Computed values

AlB3P4 [P-43m], +4.5% uniaxial strain along [111], other dimensions held / PW91 / calculated bandgap energy: 0.77 eV
Cd1 Ge1 O4 Sn2, atomically thin sheet, at the lattice parameters of Sn2GeZnO4 / HSE06@PBE / calculated bandgap energy: 2.03 eV
Al1 Fe1 La2 O6 [C2/m, no. 12] / RPBE / calculated bandgap energy: 0.79 eV
Mg2SeTe [R3m] / HSE06@PBE / calculated bandgap energy: 2.51 eV
aluminum antimonide (AlSb), uniaxial strain ε = +3% along [001] / PBE / calculated bandgap energy: 1.08 eV [experiment: unstrained AlSb (zincblende, F-43m): band gap 1.6 eV (0 K)]
Cd6 Se1 Sn1 Te6 [Cm, no. 8] / PBEsol / calculated bandgap energy: 0.00 eV
gamma''-iron mononitride, ε = +1.6% along [110], all other strain components zero / r2SCAN / calculated bandgap energy: 0.00 eV
Au3 Sn1 [I4/mmm, no. 139] / AM05 / calculated bandgap energy: 0.00 eV
F4 Na1 Sc1 [R-3m, no. 166], uniaxial strain ε = +1.6% along [0001] / PBE / calculated bandgap energy: 6.09 eV
Pd2 S1 Se1 Te2 [P3m1, no. 156], P3m1 site ordering, fraction of unlike pairs = 38% / PBE / calculated bandgap energy: 0.00 eV
Ge1 Hf2 O8 Zr1 [Amm2, no. 38] / PBE / calculated bandgap energy: 2.56 eV
Ge1 Sn1 Te4 [P-3m1, no. 164] / HSE06 / calculated bandgap energy: 0.00 eV
Se5 V2 [I4/mmm, no. 139], pressurized to 4 GPa / PBE / calculated bandgap energy: 0.00 eV
B2 HfRu / LDA+SOC / calculated bandgap energy: 0.00 eV
Ag2 Br1 Cl1 [R-3m, no. 166], +3% (0001) biaxial strain, out-of-plane dimension fixed / PBE0@PBE / calculated bandgap energy: 2.87 eV
HfZrO4 [P-4m2], +2% uniaxial strain along [110] / vdW-DF2 / calculated bandgap energy: 3.92 eV
Br1 I2 Pb1 Rb1 [Pmmm, no. 47] / PBE0@PBE / calculated bandgap energy: 3.55 eV
K2SeBr6 [Fm-3m], +2% uniaxial strain along [111] / HSE06@PBE / calculated bandgap energy: 2.45 eV
PdPt [P-3m1] / PBE / calculated bandgap energy: 0.00 eV
Ir1 O4 W1 [Cmmm, no. 65], pressurized to 5 GPa / PBEsol / calculated bandgap energy: 0.00 eV
Li2CuCl3 [P-3m1] / SCAN / calculated bandgap energy: 2.97 eV
Ga2AlSb3 [Imm2] / WC / calculated bandgap energy: 0.17 eV
In2 O7 Si1 Sn1 [Cm, no. 8] / HSE06@PBE / calculated bandgap energy: 3.70 eV
matlockite (PbFCl) [P4/nmm] / PBE0 / calculated bandgap energy: 5.28 eV [experiment: band gap 5.2 eV (single crystal, reflection spectroscopy)]